Formula & Symmetry & observed & Method & Result \\
\hline
CdZn3S2Se2 & R3m & - & hybrid DFT (HSE06) & average volume per atom 23 Å^3/atom \\
Heusler LuCu2In & Fm-3m & - & DFT (LDA) & electronic DOS in a window of about ±0.2 eV centered on the Fermi energy 0.321 states/eV per atom; mean Fermi speed 7.184 10⁵ m/s \\
Ba3STe2 & P-3m1 & - & PET-OMat-S (machine-learned potential) & single-crystal elastic constant C44 24.51 GPa; polycrystalline Poisson's ratio ν (Hill average) 0.262; polycrystalline P-wave velocity 3.404 km/s; speed of sound (shear waves, polycrystal) 1.933 km/s; Debye temperature from elastic constants 186.1 K \\
In3Al2P5 & Imm2 & In3Al2P5 (alloy, P63mc): band gap 2.23 eV (nanostructure, 300 K, photoluminescence) & DFT (r2SCAN) & calculated band gap 1.9 eV \\